Computed values

## monoclinic hafnium oxide [No. 14]
PET-OMAD-S (machine-learned potential) results
remark: without LO-TO splitting
highest Γ-point phonon frequency: 751 cm-1
experimental value: highest zone-centre phonon = 773 cm⁻¹ (Raman scattering)

## AlB2-type magnesium diboride
PBEsol results
in-plane ρ_0 × λ (⊥ c): 8.390 10⁻¹⁶ Ω m²
product of resistivity and electron mean free path along the c direction: 10.49 10⁻¹⁶ Ω m²

## LiAgIn2Te4 [I-4]
PET-OMAD-S (machine-learned potential) results
polycrystalline transverse sound velocity: 1.609 km s⁻¹
Debye temperature Θ_D from the average sound velocity: 167.6 K

## PbZnS2 [No. 115], fixed CdZnS2 cell
PBEsol results
nearest-neighbor distance averaged over all atoms: 2.333 Å
mean bond length between the Pb site and its 4 nearest neighbours: 2.656 Å

## rutile tin dioxide [No. 136]
HSE06@PBE results
theoretical E_g (direct): 2.752 eV
experimental value: band gap = 3.8 eV (rutile, powder, UV-vis-NIR diffuse reflectance)

## Na3Sc2InS6 [No. 12]
PBEsol results
longitudinal wave velocity of the polycrystalline aggregate: 5.516 km s⁻¹
polycrystalline transverse sound velocity: 3.196 km s⁻¹
Debye temperature Θ_D from the average sound velocity: 388.6 K

## B1 hafnium carbide, uniaxially strained by -1.5% along [001]
PBEsol results
softest optical mode frequency at q = 0 (negative if unstable): 440.9 cm-1
phonon contribution to the basal-plane electrical resistivity at 300 K: 13.09 uOhm cm
ρ_c (phonon-limited, 300 K): 12.47 uOhm cm
dimensionless electron–phonon coupling λ_el-ph: 0.171
electronic mean free path at T = 300 K: 25.00 nm
experimental value: unstrained HfC (Fm-3m): resistivity = 37 μΩ cm (298 K); unstrained HfC (cubic (A1), Fm-3m): resistivity = 37 μΩ cm

## calcium fluoride [No. 225], at 5 GPa
PBEsol results
softest optical mode frequency at q = 0 (negative if unstable): 289.7 cm-1
direction-averaged lattice contribution to the thermal conductivity at 300 K: 15.59 W/m-K
isotropic average of the lattice thermal conductivity tensor at 300 K in the absence of isotopic disorder: 15.72 W/m-K
experimental value: CaF2 (Fm-3m) at ambient pressure: thermal conductivity = 10 W/(m K) (300 K)

## fluorite-type SrCl2 [Fm-3m]
optB88-vdW results
average volume per atom: 28.6 Å³ per atom
experimental value: volume = 28.23 Å³/atom (diffraction)

## TaVN2 [No. 187]
PET-OMAD-S (machine-learned potential) results
remark: without LO-TO splitting
highest Γ-point phonon frequency: 638 cm-1

## NaCl-type cadmium selenide
rSCAN results
formation enthalpy: -0.64 eV atom⁻¹
experimental value: CdSe (hexagonal, P63mc): formation enthalpy = -136 kJ/mol, or -0.705 eV/atom

## AlB2-type NbB2 [P6/mmm]
LDA (VWN) results
theoretical bandgap energy: 0.00 eV
experimental value: band gap = 0 eV (a metal, no gap)